Simulation summary

skippenite (Bi2Se2Te) [R-3m] (+0.75% biaxial strain in the (0001) plane) was studied in GFN1-xTB (tight binding) (remark: without LO-TO splitting), where its highest phonon wavenumber at q = 0 (without LO–TO splitting) equals 205 1/cm. When unstrained Bi2Se2Te (rhombohedral tetradymite-type, R-3m) is measured, the highest zone-centre phonon is 159 cm⁻¹ (300 K, polarised micro-Raman).
Within HSE06, lanthanum gold sulfide (La$_{3}$AuS$_{6}$) [P$\bar{1}$] (-3.6% (001) biaxial strain) is found to have a volume per atom of 25.2 Å³ per atom.
wurtzite gallium mononitride (shear strain of +3% between the [0001] and [1$\bar{1}$00] directions) was studied in LDA, where its total energy per atom referenced to zero strain equals 2.927 meV/atom and its shear component of the stress tensor equals 2.716 GPa.
Within PBEsol, titanium niobium molybdenum carbide (TiNb$_{3}$Mo$_{2}$C$_{3}$) [P3m1] (remark: without LO-TO splitting) is found to have a highest phonon wavenumber at q = 0 (without LO–TO splitting) of 656 1/cm.